Q: What does PBEsol give for anti-bixbyite Be3P2?
A: The ΔH_f is -0.2 eV/atom.

Task: estimate the r2SCAN result for a sheet of WMoS4 (-0.5% biaxial strain in its plane).
Answer: ionisation energy 6.0 eV

Q: What does GLLB-SC give for 3R-MoS2 in R3m (+0.75% shear strain between [0001] and [11-20]) (remark: doubtful: the result may have an error that comes from the set-up or the analysis)?
A: The electron band mass is 0.62 mₑ.
In experiments on MoS2 (P63/mmc), the electron mass is 0.85 m_e (approximate, electron-doped surface layer, density of order 1e13 cm-2, ARPES).

Task: estimate the PBE result for SrCeO3 in P3m1 (+0.8% biaxial strain in the (0001) plane).
Answer: static ε_r 30

Task: estimate the PBE+rVV10L result for double perovskite LiLa2RuO6 (-2.25% biaxial strain in the (010) plane).
Answer: largest on-site spin moment 1.892 μ_B
As measured, unstrained LiLa2RuO6 (P21/c) has an ordered moment of 2.2 μB (powder, for Ru, neutron diffraction).

Task: estimate the PBE result for trigonal ZrSiO4 in P321 (remark: doubtful: it includes the strain energy of another functional's geometry).
Answer: ΔH_f -2.9 eV/atom
Experimentally, ZrSiO4 (zircon, I41/amd) has a formation enthalpy of -2023.8 kJ/mol (298 K).

Task: estimate the PBE result for CsCl-type ScPt (remark: doubtful).
Answer: DOS near E_F (about ±0.2 eV) 0.571 states/eV per atom and average Fermi velocity 7.763 10⁵ m/s

Task: estimate the PBEsol result for monoclinic Y2GeSiO7 in Cm (+2% biaxial strain in the (001) plane, other dimensions held) (remark: doubtful).
Answer: reciprocal of the direction-averaged inverse hole effective mass 2.696 mₑ

Task: estimate the PET-OMat-S (machine-learned potential) result for LaRh3 in R-3m (at 6 GPa).
Answer: volume 18 Å3/atom
In the lab, LaRh3 (R-3m) at ambient pressure shows a volume of 18.06 Å³/atom (diffraction).

Task: estimate the optB88-vdW result for monoclinic In2GaAlO6 in Cm (remark: doubtful: the differences between the cells may be largely numerical noise or rounding).
Answer: reciprocal of the direction-averaged inverse hole effective mass 8.001 mₑ

Q: What does PBEsol give for tetragonal LaNdB4C4 in P4/m?
A: The DOS near E_F (about ±0.2 eV) is 0.696 states/eV per atom, the spin polarisation in the vicinity of the Fermi level is 75.46 % and the largest on-site spin moment is 3.029 μ_B.

Q: What does r2SCAN give for trigonal MgMn2SbBi in P3m1?
A: The DOS near E_F (about ±0.2 eV) is 0.778 states/eV per atom, the spin polarisation in the vicinity of the Fermi level is 2.60 % and the largest on-site spin moment is 2.726 μ_B.

Task: estimate the PET-OMAD-S (machine-learned potential) result for cubic Cs2HfI6 in Fm-3m (+3% biaxial strain in the (110) plane).
Answer: strain energy E_s 4.728 meV per atom and mean in-plane normal stress in the tension-positive convention 0.536 GPa

Task: estimate the PET-OMat-S (machine-learned potential) result for a two-dimensional structure of WTeSe (+2.25% biaxial strain in its plane) (remark: without LO-TO splitting).
Answer: highest phonon wavenumber at q = 0 (without LO–TO splitting) 267 1/cm

Q: What does PBE+D3 give for cubic Al in Fm-3m?
A: The volume is 16 Å3/atom.
When it is measured, the volume is 16.41 Å³/atom (diffraction).

Q: What does r2SCAN give for orthorhombic KNaNiF4 in Fmm2 (-1.5% biaxial strain in the (001) plane, other dimensions held)?
A: The largest on-site spin moment is 1.695 μ_B, the strain energy E_s is 3.897 meV per atom and the mean in-plane normal stress in the tension-positive convention is -2.553 GPa.

Q: What does PET-MAD-S 1.6+D3(BJ) (machine-learned potential) give for BiSb3Se2Te4 in R3m (+2% biaxial strain in the (0001) plane)?
A: The strain energy E_s is 5.021 meV per atom and the mean in-plane normal stress in the tension-positive convention is 1.256 GPa.

Task: estimate the LDA (VWN) result for ReFePtNi in Pmmm (remark: not the ground state).
Answer: DOS near E_F (about ±0.2 eV) 1.423 states/eV per atom, average Fermi velocity 2.408 10⁵ m/s, spin polarisation in the vicinity of the Fermi level 5.36 % and largest on-site spin moment 1.714 μ_B

Task: estimate the PET-OMat-S (machine-learned potential) result for triclinic Li2ZnTiH8 in P-1 (-1.5% uniaxial strain along [001]) (remark: doubtful: it relaxed to a cell whose proportions differ from the given one's by over 8%).
Answer: strain energy E_s 0.049 meV per atom and stress along the uniaxial loading direction (positive for tension) -0.222 GPa

Q: What does PBE give for rutile SnO2 in P4_2/mnm?
A: The lattice constant a is 4.832 Å, the lattice parameter c is 3.243 Å, the density ρ is 6.611 g/cm3, the mean nearest-neighbour distance is 2.092 Å and the shortest interatomic distance involving Sn is 2.092 Å.
As measured, it has a = 4.74, c = 3.19 Å (rutile) and a density of 6.95 g/cm³ (cassiterite, single crystal).

Q: What does LDA give for MoSeTe in P-6m2 (remark: doubtful: the gap is so narrow that the bands may be inverted)?
A: The reciprocal of the direction-averaged inverse hole effective mass is 1.009 mₑ.

Q: What does PBE give for trigonal In2AlAs2Sb in P3m1 (remark: doubtful)?
A: The G_Hill is 16.59 GPa, the polycrystalline Young's modulus (Hill) is 44.57 GPa, the elastic stiffness coefficient c11 is 68.82 GPa, the elastic stiffness coefficient c12 is 45.61 GPa, the elastic stiffness coefficient c13 is 25.82 GPa and the elastic stiffness coefficient c33 is 95.12 GPa.

Task: estimate the PBE result for orthorhombic Cd2Bi in Fmmm (remark: doubtful).
Answer: density ρ 9.056 g/cm3, mean nearest-neighbour distance 3.129 Å, lattice constant a 4.510 Å, cell parameter along the b axis 5.104 Å, lattice parameter c 13.82 Å and shortest interatomic distance involving Bi 3.324 Å

Q: What does PBE give for cubic TaAg3 in Pm-3m (-3% uniaxial strain along [111])?
A: The DOS near E_F (about ±0.2 eV) is 1.877 states/eV per atom and the stress along the uniaxial loading direction (positive for tension) is -3.404 GPa.

Task: estimate the PBEsol result for orthorhombic Cd3MgSe4 in Cmmm.
Answer: density ρ 6.414 g/cm3, mean nearest-neighbour distance 2.783 Å, lattice constant a 7.912 Å, cell parameter along the b axis 11.20 Å, lattice parameter c 3.959 Å and average Mg-site bond length (2 nearest neighbors) 2.766 Å

Task: estimate the PET-OMat-S (machine-learned potential) result for monoclinic Ge5Se4Te in C2/m.
Answer: incompressibility 48 GPa

Q: What does PBE0@PBE give for cubic PbZrO3 in Pm-3m?
A: The calculated band gap E_g is 4.2 eV.

Q: What does PET-OMAD-S (machine-learned potential) give for monoclinic BaZrAl4Ge4 in P2/m (-1.5% biaxial strain in the (001) plane)?
A: The volume is 21 Å3/atom.

Q: What does PBE give for L11 CoPt in R-3m (no spin)?
A: The volume is 13 Å3/atom.
As measured, CoPt (P4/mmm) has a volume of 13.34 Å³/atom (diffraction).

Task: estimate the PBEsol result for Al4SnO8 in C2/m (-0.75% biaxial strain in the (001) plane).
Answer: electron band mass 0.41 mₑ

Q: What does PBE give for a sheet of GaN (remark: without LO-TO splitting)?
A: The highest phonon wavenumber at q = 0 (without LO–TO splitting) is 702 1/cm.

Task: estimate the r2SCAN result for orthorhombic AuCuSb in Pmm2 (-1.5% biaxial strain in the (001) plane, other dimensions held).
Answer: DOS near E_F (about ±0.2 eV) 0.333 states/eV per atom